Simulation summary

- yttrium tungsten nitride (YWN$_2$) (Pnma): r2SCAN+rVV10 magnetic moment per atom 0.00 μ_B/atom
- rhombohedral AgSbTe$_2$: DFT-r2SCAN magnetic moment per atom 0.00 μ_B/atom
- Ag2MgGeSe4 (Pc): r2SCANh magnetic moment per atom 0.00 μ_B/atom
- SbTeSe$_4$ (P-1): r2SCAN+rVV10 magnetic moment per atom 0.00 μ_B/atom
- AgCd2AlO4 (I-42m): DFT-r2SCAN magnetic moment per atom 0.00 μ_B/atom
- AgGaGeSe4 (I-4): DFT-r2SCAN magnetic moment per atom 0.00 μ_B/atom
- yttrium cobalt silicide (YCo$_9$Si$_4$) (I4/mcm): DFT-r2SCAN magnetic moment per atom 0.72 μ_B/atom; vs observed: saturation moment per atom 0.1143 μB (polycrystal, 2 K, magnetisation)
- scandium hafnium silicide (ScHf$_5$Si$_4$) (P4/m): DFT-r2SCAN magnetic moment per atom 0.08 μ_B/atom
- intermetallic CaAu$_2$ (Imma): DFT-r2SCAN magnetic moment per atom 0.00 μ_B/atom
- rhombohedral Zn$_2$GeO$_4$: DFT-HSE06 magnetic moment per atom 0.00 μ_B/atom
- indium molybdenum oxide (InMoO$_3$) (P-1): r2SCAN+U magnetic moment per atom 0.00 μ_B/atom
- CaZnF4 (I41/a): r2SCAN+rVV10 magnetic moment per atom 0.00 μ_B/atom
- lead aluminum oxide (PbAl$_2$O$_4$) (Ama2): DFT-HSE06 magnetic moment per atom 0.00 μ_B/atom
- gallium niobium iodide (GaNbI$_8$) (Cmcm): r2SCAN+U magnetic moment per atom 0.00 μ_B/atom
- Mg2SeS (R3m): DFT-r2SCAN magnetic moment per atom 0.00 μ_B/atom
- holmium aluminum oxide (HoAlO$_3$) (Pnma): r2SCAN+rVV10 (remark: 4f moments left out) magnetic moment per atom 0.00 μ_B/atom
- zirconium cobalt silicide (ZrCo$_3$Si$_2$) (C2/m): r2SCAN+rVV10 magnetic moment per atom 0.00 μ_B/atom
- Zr2AgCd (P4mm): DFT-r2SCAN magnetic moment per atom 0.00 μ_B/atom
- intermetallic LaMg$_4$Ag$_2$ (P4$_2$/mnm): DFT-r2SCAN magnetic moment per atom 0.00 μ_B/atom
- intermetallic CaCuAl$_4$ (Cmcm): DFT-r2SCAN magnetic moment per atom 0.00 μ_B/atom
- Sr2P2S6 (R-3): r2SCAN+rVV10 magnetic moment per atom 0.00 μ_B/atom
- Na2SeO4 (Fddd): DFT-HSE06 magnetic moment per atom 0.00 μ_B/atom
- calcium zinc oxide (Ca$_4$ZnO$_5$) (I4/m): DFT-r2SCAN magnetic moment per atom 0.00 μ_B/atom
- La$_3$As$_2$Se (Immm): DFT-r2SCAN magnetic moment per atom 0.00 μ_B/atom
- Li$_6$Si$_2$O$_7$ (P-42$_1$m): r2SCAN+rVV10 magnetic moment per atom 0.00 μ_B/atom
- lithium lanthanum niobium oxide (LiLa$_2$NbO$_6$) (P2$_1$/c): HSEsol magnetic moment per atom 0.00 μ_B/atom
- NbSbO$_5$ (C2/c): DFT-r2SCAN magnetic moment per atom 0.00 μ_B/atom
- Sc$_2$TeO$_6$ (P321): r2SCANh magnetic moment per atom 0.00 μ_B/atom
- nickel indium hydride (Ni$_9$In$_3$H$_2$) (P-3m1): DFT-r2SCAN (remark: the magnetic order is undecided) magnetic moment per atom 0.05 μ_B/atom
- bismuth antimonide (BiSb) (R3m): r2SCAN+rVV10 magnetic moment per atom 0.00 μ_B/atom
- Sc$_4$AsTe$_3$ (Cmmm): r2SCAN+rVV10 magnetic moment per atom 0.00 μ_B/atom
- La3RhSe2 (I4/mmm): DFT-r2SCAN magnetic moment per atom 0.00 μ_B/atom